Formula, Symmetry, Case, expt., Method, Remark, Result
HfAlC₂, R3̄m, (0001)-plane biaxial strain: +1%, -, PBE, -, strain normal to the (0001) plane -0.737 %
NaCl-type lanthanum monoarsenide, -, -, volume = 28.72 Å³/atom (diffraction), PBE+D4, -, volume 29.0 Å³ per atom
rutile zinc(II) fluoride, P4₂/mnm, -, volume = 11.56 Å³/atom (diffraction), PBE+U, -, volume 11.6 Å³ per atom
PbCd₅Se₆, P3m1, -, -, r²SCAN, doubtful: it includes the strain energy of another functional's geometry, energy of formation -0.69 eV per atom
ordered W₀.₅Mo₀.₅SSe, Pm, -, "W0.5Mo0.5SSe (alloy, P63/mmc): optical gap = 1.74 eV (nanostructure, UV-Vis absorbance)", optB88-vdW, -, calculated band gap 0.79 eV
ordered Sn₀.₂Si₀.₈C, Cm, -1% uniaxial strain parallel to [010], -, PET-OMAD-S (machine-learned potential), -, "energy relative to the unstrained cell 1.292 meV/atom; uniaxial stress, positive in tension -3.696 GPa"
MgCd3Zn3O7, Cm, +0.8% uniaxial strain along [001], -, revPBE+D3, -, mean electron mass 0.13 electron masses
AlBN₂, P3m1, (0001)-plane biaxial strain: -1.2%, -, WC, -, volume 8.1 Å³ per atom
BiInGa2O6, P-3m1, -, -, LAK, -, mean electron mass 0.28 electron masses
RuPtInSb, Cm, -, -, SevenNet-l3i5 (machine-learned potential), -, shear modulus (Hill average) 25.25 GPa; Young's modulus (Hill average) 71.09 GPa; Poisson's ratio (Hill average) 0.408; longitudinal speed of sound in a polycrystal 3.792 km/s; transverse speed of sound in a polycrystal 1.498 km/s; elastic Debye temperature 187.3 K
TaPBr, P6̄m2, -, -, LDA, without LO-TO splitting, top optical phonon 334 cm⁻¹
CoAgAl, I4mm, +0.8% uniaxial strain along [001], -, PBE, -, "mean Fermi velocity 4.372 10⁵ m/s; energy relative to the unstrained cell 0.185 meV/atom; uniaxial stress, positive in tension 0.542 GPa"
gamma-Si3N4, Fd-3m, +0.8% biaxial strain in the (110) plane, "Si3N4 (amorphous): electron mass = 0.5 m_e (film, approximate value)", BLYP, -, mean electron mass 0.39 electron masses
ordered WS₀.₅SeTe₀.₅, P3m1, "P3m1 ordered phase, 17% dissimilar pairs", -, SevenNet-l3i5+D3(BJ) (machine-learned potential), doubtful: a label or description may not fit the structure that was computed, energy relative to the P3m1 order with 22% unlike pairs 2.748 meV/atom
Y2O2Se, P-3m1, -1% uniaxial strain along [0001], -, PBE, -, lattice constant a 3.855 Å; lattice constant c 6.767 Å; density 5.505 g/cm³; mean distance to the nearest neighbour 2.410 Å; shortest distance from O to its first shell of neighbours 2.270 Å; longest distance from O to its first shell of neighbours 2.295 Å
BiVO4, P4/nbm, +2% biaxial strain in the (001) plane, -, MACE-MPA-0 (machine-learned potential), -, "energy relative to the unstrained cell 4.773 meV/atom; mean in-plane stress, positive in tension 2.881 GPa"